First-principles data

| crystal | symmetry | case | experiment | functional | remark | result |
|---|---|---|---|---|---|---|
| AlGa2P2Sb | - | film with its surfaces parallel to the (11-20) planes, ≈8-Å-thick layer with the outermost Sb substituted by As, indices in the ordered crystal's lattice basis | - | RPBE | - | theoretical smallest direct gap 1.304 eV |
| MoP2 | Cmc21 | - | - | DFT-PBEsol | - | density of states within about 0.2 eV of the Fermi level 0.164 states/eV per atom |
| titanium(IV) oxide-II | - | - | TiO2 (P42/mnm): volume 10.41 Å³/atom (diffraction) | DFT-PBE | - | volume 10.5 Å³ per atom |
| Nb2Ti5C3N4 | R3m | - | - | MACE-MPA-0 (machine-learned potential) | - | shear modulus (Hill average) 167.3 GPa; Young's modulus (Hill average) 420.9 GPa; elastic constant C11 507.5 GPa; elastic constant C12 169.1 GPa; elastic constant C13 198.2 GPa; elastic constant C33 460.6 GPa |
| Al2PbS4 | Cccm | neutral F(i) center, 28-atom host supercell | - | DFT-PBE | doubtful: the moment doesn't fit the electron count, so bands are partly filled on this k-mesh | theoretical widest gap near the Fermi level 2.472 eV; theoretical gap between filled and empty levels 0.000 eV |
| B2 RhSc | Pm-3m | neutral Rh(Sc) center, 32-atom host supercell | - | B3LYP | doubtful: the moment doesn't fit the electron count, so bands are partly filled on this k-mesh | theoretical gap between filled and empty levels 0.000 eV; net spin moment of the cell 1.501 μB; largest spin moment on one atom 0.967 μB |
| Hg3Cd2ZnS3Te3 | Cm | neutral Te(Hg) center (site 1 of 2), 36-atom cell, chemical potentials of the pure elements | - | PET-OMat-S (machine-learned potential) | - | formation energy 1.35 eV |
| ordered Ga0.5Al0.5P | P3m1 | neutral Va(P) center (site 6 of 6), 36-atom cell, chemical potentials of the pure elements | - | vdW-DF-cx | doubtful: it includes the strain energy of another functional's geometry | formation energy 3.04 eV |